Task: estimate the PBEsol result for W4VN5 (space group I4/m) (at 3 GPa) (remark: doubtful).
Answer: density of states N(E) averaged over approximately EF ± 0.2 eV 0.538 states/eV per atom and maximum site-projected spin moment 1.720 μ_B

Task: estimate the PET-OMAD-S (machine-learned potential) result for ilmenite-type MgGeO3.
Answer: mean atomic volume 9.8 Å3/atom
Experimentally, it has a volume of 9.67 Å³/atom (diffraction).

Q: What does r2SCAN give for Li2Sn2C3 (space group R3m) (at 4 GPa)?
A: The calculated band gap Eg is 0.00 eV.

Q: What does SevenNet-0 (machine-learned potential) give for Mg2HfSnO6 (space group P4/mmm)?
A: The mean atomic volume is 13.2 Å3/atom.